DFT results

| Formula | Symmetry | Case | Theory | Average volume per atom [Å³ per atom] | experimental value |
|---|---|---|---|---|---|
| InAl3O6 | Cm, No. 8 | +1.6% biaxial strain in the (010) plane | MACE-MPA-0 (machine-learned potential) | 11 | - |
| HfSi2O6 | C2 | -0.8% biaxial strain in the (001) plane | PET-OMAD-S (machine-learned potential) | 15 | - |
| WTeO6 | P4/mmm | at 5 GPa | GGA-PBEsol | 13 | - |
| WMoN2 | P3m1, No. 156 | -3% biaxial strain in the (10-10) plane | GGA-PBE | 12 | - |
| Pb2ZrTiO6 | Pmm2, No. 25 | -2.4% biaxial strain in the (010) plane | GGA-PBE | 14 | - |
| Na4LiH5 | I4/mmm | - | GGA-PBEsol | 13 | - |
| InGaAlN3 | Cm, No. 8 | -1.5% biaxial strain in the (001) plane | GGA-PBEsol | 12 | - |
| VMoZn6 | P4/mmm, No. 123 | - | GGA-PBEsol | 13 | - |
| CdI2-type HfSe2 | - | - | PBE+D3(BJ) | 24 | - |
| Zn3SSe2 | P-3m1 | - | r²SCAN | 18 | - |
| ScPO4 | I-4, No. 82 | +1.6% biaxial strain in the (001) plane | GGA-PBE | 22 | unstrained ScPO4 (I41/amd): volume = 10.43 Å³/atom (diffraction) |
| WSnS4 | P-6m2, No. 187 | - | rVV10 | 21 | - |